Computed values

[r2SCAN+rVV10] monoclinic arsenic telluride: magnetic moment per atom = 0.0 μ_B/atom
[optB86b-vdW] rhombohedral PtTe [R3̄m, #166]: formation energy = -0.3 eV per atom
[DFT-PBE] tetragonal Pt₂RhGa [P4/nmm, #129]: formation energy = -0.3 eV per atom
[PBE perturbation theory] LAU-framework SiGeO₄ with 4 –NH– linkages: real part of the refractive index = 1.488
[DFT-r2SCAN] LaPa3As [I4/mmm], (001) surface: surface energy = 0.6 J/m2
[NEVPT2] trigonal InAlTeO₆ [P312, #149]: vertical excitation energy to the ⁴T2 state of Cr(III) = 1.47 eV, ⁴A2→⁴T1(F) transition energy of Cr³⁺ = 2.34 eV
[DFT-PBE] H–Si–NH–Si(O)–Cl dimers: strain and steric energy = 0.73 eV per dimer, IP = 4.83 eV
[DFT-r2SCAN] WCrB6 [R3m], (10-11) surface: surface energy = 2.8 J/m2
[r2SCAN+rVV10] KSrSb [P63/mmc]: computed band gap = 0.9 eV
[G₀W₀@r2SCAN, with the vacuum from r2SCAN] (0 1 0) orthorhombic MgTeO₄ surface [Cmmm, #65]: ionization energy (G0W0) = 9.27 eV, G0W0 electron affinity = 5.67 eV
[DFT-HSE06] ZrNF [P21/c]: computed band gap = 3.3 eV
[DFT-HSE06] spinel MgSc2Se4 [Fd-3m]: computed smallest direct gap = 2.02 eV [observed: optical gap = 2.3 eV (a weak edge, below a stronger one near 2.8 eV, at 295 K, from a Tauc plot of absorption, on a powder)]